IrRhSi$_{2}$Sr (No. 119) / r²SCAN / compression modulus: 103 GPa
Ba$_{3}$MgSi$_{2}$ (No. 72) / r²SCAN / compression modulus: 26 GPa
CaCu5-type LaNi$_{5}$ (No. 191) / r²SCAN / compression modulus: 147 GPa [experiment: bulk modulus = 126.8 GPa (single crystal)]
AuBZr (No. 63) / r²SCAN / compression modulus: 189 GPa